Simulation summary

crystal	space group	system	functional	remark	result	lab value
CdGa6W3Zn2	Fmmm	-	AM05	-	calculated electronic band gap 0.00 eV	-
InGa4P5	R3m	-	DFT-LDA	-	formation energy from the elements -0.35 eV atom⁻¹	-
CsRbCdZn2O4	Cm	-	MACE-MPA-0+D3(BJ) (machine-learned potential)	-	bulk modulus B_0 48 GPa	-
HfSSe	P3m1	3 + 3 superlattice	HSE06+D3(BJ)	-	calculated electronic band gap 1.03 eV	-
In2ZnSiTe4	I-42m	-	SevenNet-0 (machine-learned potential)	-	max. Γ phonon freq. (computed cell) 311.4 cm-1	-
K2MgSTe2Zn	Cm	on the lattice of K2ZnCdSTe2	r²SCAN	-	mean nearest-neighbour (NN) spacing 2.691 Å; mean first-shell distance at the Mg site 2.391 Å	-
BNbSe	R-3m	-	r2SCAN+D3(BJ)	-	average volume per atom 15.0 Å^3/atom	-
w-boron nitride	P63mc	-	GW (G0W0 from PBEsol)	-	calculated electronic band gap 6.74 eV	BN (hexagonal, P63/mmc): band gap 5.97 eV (single crystal)
monoclinic zirconium dioxide	P21/c	-	DD-r2SCANH	-	calculated lowest direct band-gap energy E_dir 5.990 eV	smallest direct gap 5.3 eV (monoclinic, electron energy loss spectroscopy)
BaPPt3	P4mm	-	HSE	doubtful: it relaxed to a cell whose proportions differ from the given one's by over 8%	calculated electronic band gap 0.00 eV	-
GeSi3	R-3	+0.5% biaxial strain in the (0001) plane	vdW-DF-C09	-	N(E) within ~0.2 eV of E_F 0.103 states/eV per atom	-
As2In4NP	P3m1	-1.5% biaxial strain in the (10-10) plane	GGA-PBEsol	-	N(E) within ~0.2 eV of E_F 0.091 states/eV per atom; energy relative to the unstrained structure 3.535 meV per atom; direction-averaged in-plane stress σ_ip (positive for tension) -1.630 GPa	-